formula; symmetry; system; method; remark; result; lab value
ordered In0.5Ga1.5O3; Cm, monoclinic; at 1.5 GPa; PBEsol; -; atomic volume 10.9 Å³/atom; -
ferroelectric orthorhombic HfO2; -; -1.5% biaxial strain in the (001) plane; PBE; -; electron effective mass 2.16 m0; -
Ge2Ga2O5; P-3m1, trigonal; -; HSE06; -; computed minimum direct band gap 1.842 eV; -
Sc2InN3; P-3m1, trigonal; +2% biaxial strain in the (10-10) plane; HSEsol; -; computed bandgap energy 1.68 eV; -
SnSi5; P3m1; on the lattice of GeSi5; PET-OMAD-S (machine-learned potential); -; elastic modulus C44 30.69 GPa; -
Hf3ZrCN3; R3m, rhombohedral; +0.5% uniaxial strain along [0001]; PBE; -; "unit-cell edge length a 3.236 Å; c 31.91 Å; density 11.72 g/cm³; avg. NN distance rNN 2.270 Å; min. Zr–1NN distance 2.306 Å; distance from Zr to its farthest first-shell neighbor 2.361 Å"; -
ordered Ta0.4Nb0.6N; Amm2, orthorhombic; -; r2SCAN; doubtful; density of states N(E) averaged over approximately EF ± 0.2 eV 0.044 states/eV per atom; -
chalcopyrite AgGaS2; I-42d; +2% biaxial strain in the (001) plane; HSE06@PBE; -; computed bandgap energy 2.12 eV; unstrained AgGaS2 (I-42d): band gap 2.73 eV (direct)
AuGa3; Amm2, orthorhombic; -; PBE; -; E_form -0.06 eV atom⁻¹; -
Zr3GeO8; I-42m, tetragonal; +0.5% uniaxial strain along [100]; PBE; -; "c 10.55 Å; density 5.864 g/cm³; avg. NN distance rNN 1.963 Å; min. Zr–1NN distance 2.053 Å; distance from Zr to its farthest first-shell neighbor 2.233 Å"; unstrained Zr3GeO8 (I-42m): a = 5.005, c = 10.452 Å (diffraction)
W2Ti2STe7; -; sheet; LDA; -; density of states N(E) averaged over approximately EF ± 0.2 eV 0.610 states/eV per atom; -
Ba2LaNbO6; C2/m, monoclinic; -3.6% biaxial strain in the (001) plane, other dimensions held; PET-OMAD-S (machine-learned potential); -; softest optical mode frequency at q = 0 (negative if unstable) 96.48 cm-1; -
SnWO5; I4mm; at 15 GPa; r2SCAN; -; atomic volume 16.0 Å³/atom; -
ZrTe2; P-3m1, trigonal; -; rev-vdW-DF2; without LO-TO splitting; ω_max(Γ) 211 cm-1; -
Li2BiNbSe6; P4/m, tetragonal; at 1 GPa; PBEsol; -; "unit-cell edge length a 6.899 Å; c 5.232 Å; density 5.265 g/cm³; avg. NN distance rNN 2.635 Å; min. Nb–1NN distance 2.532 Å; distance from Nb to its farthest first-shell neighbor 2.616 Å"; -
Pt7Au; Fm-3m, cubic; -; EAM (force field); -; softest optical mode frequency at q = 0 (negative if unstable) 61.46 cm-1; -